FeIr4Al3 in P4/mmm by r2SCAN meta-GGA -> average volume per atom 13.4 Å³/atom
delafossite silver nickelate in R-3m by r2SCAN meta-GGA -> average volume per atom 11.3 Å³/atom [observed: volume = 11.45 Å³/atom (diffraction)]
TiAlCo3O8(01-12) surface in R-3m, without spin polarization by r2SCAN meta-GGA (remark: may be polar) -> E_surf 1.54 J/m²
Ni9Ge in Pmmm by r2SCAN meta-GGA -> ΔHf -0.01 eV/atom
RhPt3O5 in P42/m by r²SCAN+rVV10 -> average volume per atom 12.3 Å³/atom
Au2RaS2 in I41/amd by r2SCAN meta-GGA -> volumetric mass density 7.92 g/cm³, E_hull (compound itself excluded from the hull) -80 meV per atom, cohesive energy (E_coh) 3.90 eV/atom
BeGe2P2 in P-4 by r²SCAN+rVV10 -> volumetric mass density 3.91 g/cm³, E_hull (compound itself excluded from the hull) 27 meV per atom, cohesive energy (E_coh) 4.07 eV/atom
anti-K2NiF4-type Ca4As2O by r2SCAN meta-GGA -> net magnetization 0.00 μ_B/atom
MnRh2Si in Fm-3m by r²SCAN+rVV10 -> volumetric mass density 9.18 g/cm³, E_hull (compound itself excluded from the hull) -23 meV per atom, cohesive energy (E_coh) 5.71 eV/atom, density of states at the Fermi level 0.27 per eV per atom
Rh13La8C6 in P1 by the learned potential PET-MAD, at its own relaxed structure and not DFT's -> mean atomic volume of the MLFF-optimized structure 17.72 Å³/atom, formation energy from a machine learning potential at its own optimized geometries -0.454 eV/atom, ΔE_MLIP vs. competing phases (all phases MLIP-relaxed) 154 meV per atom
KTlBr4 in I41/a by r²SCAN+rVV10 -> volumetric mass density 4.49 g/cm³, E_hull (compound itself excluded from the hull) -16 meV per atom, cohesive energy (E_coh) 2.60 eV/atom
Pt5Fe4 in I4/mmm by r2SCAN meta-GGA -> volumetric mass density 15.57 g/cm³, E_hull (compound itself excluded from the hull) 83 meV per atom, cohesive energy (E_coh) 5.48 eV/atom, density of states at the Fermi level 0.77 per eV per atom
IrBiYO5 in P-1 by r²SCAN+rVV10 -> ΔHf -1.94 eV/atom
monoclinic gadolinium molybdate by r2SCAN meta-GGA -> average volume per atom 13.8 Å³/atom [observed: volume = 13.74 Å³/atom (300 K, diffraction)]
CoY4Si2 in Pm by r2SCAN meta-GGA -> average volume per atom 23.2 Å³/atom
Cr3Ti5O16 in Cm by r²SCAN+U -> ΔHf -2.80 eV/atom
β-germanium nitride by r2SCAN meta-GGA -> average volume per atom 12.3 Å³/atom
Al4CoFe4Si in Pm by r2SCAN meta-GGA -> net magnetization 0.07 μ_B/atom
Ca2BO3F in Pnma by diffusion Monte Carlo on cohesion (with LDA's fixed nodes, against r²SCAN) -> diffusion Monte Carlo correction to the cohesive energy -0.10 eV/atom
GaTi2Si in P4/mmm by r2SCAN meta-GGA -> average volume per atom 14.9 Å³/atom
MoZn2YO6 in P1 by r2SCAN meta-GGA -> volumetric mass density 5.82 g/cm³, E_hull (compound itself excluded from the hull) 146 meV per atom, cohesive energy (E_coh) 5.25 eV/atom
NiCrC in Pmm2 by r2SCAN meta-GGA -> largest atomic magnetic moment 0.97 μB, saturation magnetisation μ_0M_s 0.21 T, magnitude of the spin polarisation P at the Fermi energy 39 %, energy change from FM to the most stable non-FM ordering -7 meV per magnetic atom
BAsF6 in P63/mmc by r²SCAN+rVV10 -> ΔHf -2.40 eV/atom
Bi2PN in P1 by r²SCAN+rVV10 -> average volume per atom 25.5 Å³/atom